First-principles data

Calculations on ilmenite-type MnNiO3 with HSE06 hybrid DFT yield a Heyd–Scuseria–Ernzerhof (HSE06) energy gap E_g of 3.28 eV. As measured, MnNiO3 (rhombohedral, R-3) has a band gap of 2.2 eV (nanostructure, UV-visible absorption).
Calculations on CdAgPS4 (space group I-4, #82) with r2SCAN meta-GGA yield an atomic volume of 22.1 Å³/atom.
With r²SCANh, we obtain for Mg4AcP3Te (space group P3m1, #156) a net magnetization of 0.00 μB/atom.
With r2SCAN meta-GGA, we obtain for SnHgBaS4 (space group Ama2, #40) a calculated minimum direct energy gap of 2.32 eV. Experiment gives it a band gap of 2.77 eV (powder).
With r²SCAN+U, we obtain for inverse spinel Mg2TiO4 (space group Imma) a net magnetization of 0.00 μB/atom.
Calculations on Tc3P (space group Pnma, #62) with r2SCAN meta-GGA yield a calculated energy gap of 0.00 eV.
Calculations on Ra2AcBiO6 (space group Fm-3m) with r²SCANh yield a ΔH_f of -2.48 eV atom⁻¹.
Calculations on LiVSe2 (space group P-3m1) with r2SCAN meta-GGA yield an atomic volume of 18.6 Å³/atom.